Within DFT-HSE06, CoSbTe [Pmn21, #31] (in the unit cell of IrSbTe) is found to have a D(E) averaged from about 0.2 eV below to about 0.2 eV above E_F of 0.045 states/eV per atom.
Within DFT-PBEsol, PtSi [Pmmn] is found to have a volume of 14.5 Å^3/atom. Experiment gives PtSi (Pnma) a volume of 14.95 Å³/atom (diffraction).
D03 Fe3Ge was studied in MACE-MPA-0 (machine-learned potential), where its longitudinal wave velocity of the polycrystalline aggregate equals 5.813 km s⁻¹, its transverse sound velocity v_t of the polycrystalline aggregate equals 2.917 km s⁻¹ and its Debye temperature from elastic constants equals 425.7 K.
Within DFT-r2SCAN, Cs2Cu2ZrTe4 [C222, #21] (-1.5% isotropic strain within the (001) plane) is found to have an E(ε) − E(0) of 2.661 meV atom⁻¹ and a mean biaxial stress (tension positive) of -0.796 GPa.
Within DFT-HSE06, SrSn2Se3 [Immm] is found to have a theoretical energy band gap of 1.00 eV.
Within DFT-r2SCAN, K2BaPtO4 [I-4m2] (+2% biaxial strain in the (001) plane) is found to have a refractive index at 193 nm of 2.424 and an extinction coefficient at 193 nm of 0.721.
Within DFT-HSE06, KNbO3 (potassium metaniobate) [Pm-3m, #221] (+3% axial strain along [001] at fixed cross-section) is found to have a theoretical energy band gap of 2.73 eV.
ordered Ca0.5Sr0.5O2 [C2/m, #12] (under 12 GPa) was studied in DFT-HSE06, where its volume equals 11.8 Å^3/atom.